Calculated properties

Calculations on Sr3Bi2Te2S4 (R-3m) with r2SCAN+rVV10 yield a theoretical bandgap energy of 1.3 eV.

Calculations on hexagonal InGaO3 (P63/mmc) (temperature: 300, grain: 20, mass of: In, mass: 42.3) with Boltzmann equation in r2SCAN, with In's mass set to 42.3 yield a relative coherence contribution to the lattice thermal conductivity at 300 K (BTE, r2SCAN, one element's mass changed) of 1.62 %, a r2SCAN BTE 4ph share of heat-carrying phonon scattering at T = 300 K with mass substitution on one element of 3.5 %, a phonon MFP at 50% κL accumulation at 300 K from the r2SCAN BTE with the atomic mass of one element modified of 56.0 nm, a lattice thermal conductivity along the a axis at 300 K from the Boltzmann transport equation in r2SCAN with the atomic mass of one element changed of 26.52 W m⁻¹ K⁻¹, a b-direction κph at 300 K from the Peierls–Boltzmann equation at the r²SCAN level, with one element assigned a different atomic mass of 26.52 W m⁻¹ K⁻¹ and a κph ∥ c (300 K, phonon BTE, DFT-r2SCAN, modified mass for one element) of 21.77 W m⁻¹ K⁻¹.

Calculations on ScMo2O6 (P42/mnm) with HSE06 yield a density ρ of 5.41 g/cm3 and an energy relative to the most stable decomposition products of 72 meV/atom.

Calculations on Pd3Se8 (R-3, No. 148) with isotropic Eliashberg theory in r2SCAN yield a Tc (isotropic Migdal–Eliashberg) of 2.0 K.

With Meep, on r2SCAN, we obtain for SrNbO3 (Pnma, No. 62) a 248 nm extinction ratio as a wire-grid polarizer of 8.1 dB and a wire-grid polarizer transmittance at 248 nm of 75 %.

With r2SCAN+U, we obtain for Fe2GeO5 (Pnnm, No. 58) (temperature: 300) a four-phonon contribution to the total scattering rate of heat-carrying phonons at 300 K (BTE, r2SCAN+U) of 8.3 % and a r2SCAN+U BTE phonon MFP at 50% thermal conductivity accumulation at 300 K of 52.3 nm.

With r2SCAN, we obtain for Gd2Cu2Sn (P4/mbm, No. 127) a ΔHf of -0.5 eV per atom.

With r2SCAN, we obtain for CrAl6 (Cmcm, No. 63) (wavelength: 633, thickness: 10) a lowest plasma energy Ep over electric-field directions of 1.93 eV, a second-largest principal plasma energy ħω_p as a fraction of the largest of 0.80, a R at 633 nm of 60 %, a Q_LSP (−ε′/ε″) at 633 nm of 0.00, a lightness in CIE L*a*b* colour space of 83 and a red–green coordinate a* of -1.

With r2SCAN+rVV10, we obtain for RhSnS (P2_1/c, No. 14) a modulus of elasticity in shear of 75 GPa and a Young's modulus E of 189 GPa.

With Boltzmann equation in r2SCAN, we obtain for K2MnSe2 (Ibam) (remark: without scattering by spins) a κL,max/κL,min (r2SCAN, 300 K) of 2.28, a lowest directional κL at 300 K (r2SCAN) of 0.76 W m⁻¹ K⁻¹ and a direction-averaged lattice contribution to the thermal conductivity at 300 K from Boltzmann transport theory at the r2SCAN level of 1.20 W m⁻¹ K⁻¹.

With r2SCAN with independent particles and HSE06's gap, at long wavelengths, we obtain for gamma-MgH2 (Pbcn, No. 60) an IPA birefringence Δn(0) in the static limit of 0.017 and an independent-particle refractive index in the long-wavelength limit of 1.87. Experiment gives MgH2 (alpha, rutile type, P42/mnm) a refractive index of 1.96 (at 589.3 nm, along c, optical measurement).

With r2SCAN+rVV10, we obtain for Pd2GaTe (P2_1/c, No. 14) a modulus of elasticity in shear of 33 GPa and a Young's modulus E of 89 GPa.